Within MACE-MPA-0 (machine-learned potential), CdSn₂MgO₄ (space group Imm2) is found to have a lowest optical phonon at the zone centre (negative if imaginary) of 44.43 cm⁻¹.
In the lab, Al0.5In0.5N (alloy, wurtzite, P63mc) shows an optical gap of 2.56 eV (film, sputtered on sapphire, degenerate n-type 10^20-10^21 cm-3, Burstein-Moss shifted). InAlN₂ (space group P3m1) (-1% uniaxial strain along [0001]) was studied in HSE06@PBE, where its calculated band gap equals 2.1 eV.
BaSrW₂O₈ (space group I4̄) was studied in LDA, where its formation energy equals -3.1 eV per atom.
In the lab, WSSe (Janus 2H-type monolayer, P3m1) shows a highest zone-centre phonon of 423 cm⁻¹ (monolayer, 10 K, Raman). Within PBE+D3(BJ), WSSe (space group P3̄m1) (+3% shear strain between [1-100] and [11-20]) (remark: without LO-TO splitting) is found to have a highest zone-center phonon frequency of 421 cm⁻¹.
Co₃NiCu₃Zn (space group P6̄m2) (at 2 GPa) was studied in RPBE, where its net magnetic moment equals 0.6 μB per atom.
Within PBE, LuGa3O6 (space group Cm) is found to have a volume of 13 Å³ per atom.
InGaPAs (space group R3m) was studied in HSE06@PBE, where its calculated smallest direct gap equals 0.762 eV.
Ta₃AlC₂ MAX phase was studied in r2SCAN, where its density of states within about 0.4 eV of the Fermi level equals 0.173 states/eV per atom.
GaAl2NSb2 (space group P3m1) was studied in PBE, where its volume equals 23 Å³ per atom.
SnWSe4 (space group P2/m) was studied in vdW-DF-cx, where its density of states within about 0.2 eV of the Fermi level equals 0.367 states/eV per atom.
Cd4S2SeTe (space group R3m) (+1% biaxial strain in the (0001) plane) was studied in PET-OMat-S (machine-learned potential), where its energy relative to the unstrained cell equals 1.374 meV/atom and its mean in-plane stress, positive in tension equals 0.752 GPa.
InGa3Sb2P6 (space group P-4m2) was studied in PET-OMAD-S (machine-learned potential) (remark: without LO-TO splitting), where its highest zone-center phonon frequency equals 369 cm⁻¹.
A two-dimensional structure of PbSTe (on the lattice of SnSTe) was studied in PBEsol (remark: doubtful), where its work function equals 5.4 eV.
Within r2SCAN, half-Heusler ZrCoBi (-1% uniaxial strain along [001]) is found to have an energy relative to the unstrained cell of 1.527 meV/atom and a uniaxial stress, positive in tension of -2.423 GPa.
In the lab, unstrained GaAs (F-43m) shows a highest zone-centre phonon of 268.2 cm⁻¹ (far-infrared ellipsometry). Within PBE, GaAs (space group F-43m) (on the lattice of GaP) (remark: without LO-TO splitting) is found to have a highest zone-center phonon frequency of 294 cm⁻¹.
Within LDA, In₂TeSe (space group P4/mmm) (at 6 GPa) (remark: doubtful: the k-mesh, or the interpolation on it, may be too coarse) is found to have a density of states within about 0.2 eV of the Fermi level of 0.522 states/eV per atom and a mean Fermi velocity of 6.693 10⁵ m/s.
In the lab, unstrained SrTiO3 (I4/mcm) shows an electron mass of 1.5 m_e (single crystal, quantum oscillations). antiferrodistortive strontium titanium trioxide (-2% biaxial strain in the (001) plane) was studied in AM05+U, where its mean electron effective mass equals 0.71 electron masses.
Within rev-vdW-DF2, TaMoSn2S8 (space group Pmm2) (-0.5% biaxial strain in the (010) plane) is found to have a volume of 22 Å³ per atom.
Within PBEsol, SrCa3Zn2N4 (space group Amm2) (-0.75% biaxial strain in the (001) plane) is found to have a mean electron effective mass of 1.26 electron masses.
Within WC, TaNb₃As₂N₂ (space group Pmm2) is found to have a density of states within about 0.2 eV of the Fermi level of 0.200 states/eV per atom.
Hf₂TiVO₈ (space group Cm) was studied in r2SCAN, where its largest spin moment on one atom equals 0.745 μB.
Within PBEsol, L12 AgAu3 (space group Pm-3m) (+1.5% biaxial strain in the (001) plane) is found to have a calculated band gap of 0.0 eV.
Y₂GaAlAs₄ (space group Cm) was studied in PBE, where its mean electron effective mass equals 0.09 electron masses.
Measurements on NaCl (Fm-3m) find a longitudinal speed of sound of 4.56 km/s (300 K, isotropic average from single-crystal constants), a transverse speed of sound of 2.61 km/s (300 K, isotropic average from single-crystal constants) and a Debye temperature of 320 K (calorimetric, limit T to 0 K). Within MACE-MPA-0 (machine-learned potential), rock-salt NaCl (space group Fm-3m) is found to have a longitudinal speed of sound in a polycrystal of 4.347 km/s, a transverse speed of sound in a polycrystal of 2.588 km/s and an elastic Debye temperature of 298.6 K.
Bi₄SeS (space group P3m1) was studied in r2SCAN+rVV10 (remark: doubtful: it includes the strain energy of another functional's geometry), where its formation energy equals -0.2 eV per atom.
wurtzite ZnS (space group P63mc) was studied in PET-MAD-S 1.6+D3(BJ) (machine-learned potential), where its lowest optical phonon at the zone centre (negative if imaginary) equals 67.66 cm⁻¹.
Within PBE, Li₂FeCuO₄ (space group I4̄m2) is found to have a density of states within about 0.2 eV of the Fermi level of 0.514 states/eV per atom, a spin polarisation near the Fermi level of -17.46 % and a largest spin moment on one atom of 2.665 μB.
Cs₄TiSnCl₁₂ (space group P4/mmm) (at 1 GPa) was studied in HSEsol, where its calculated band gap equals 3.6 eV.
Within PBEsol, brannerite-type cadmium metavanadate (space group C2/m) (+3% biaxial strain in the (010) plane) is found to have a mean electron effective mass of 1.65 electron masses.
Pb₇Sn (space group P3m1) was studied in PET-OMat-S (machine-learned potential), where its volume equals 43 Å³ per atom.
Experiment gives PbTiO3 (macedonite, P4mm) a formation enthalpy of -1198.7 kJ/mol, or -2.4847 eV/atom (298.15 K). cubic lead(II) titanate (space group Pm3̄m) (started as Pm-3m) was studied in LDA, where its formation energy equals -2.6 eV per atom.
Ni₂CuAl₃ (space group P4mm) (+2.4% uniaxial strain along [001], other dimensions held) was studied in LAK, where its density of states within about 0.2 eV of the Fermi level equals 0.347 states/eV per atom.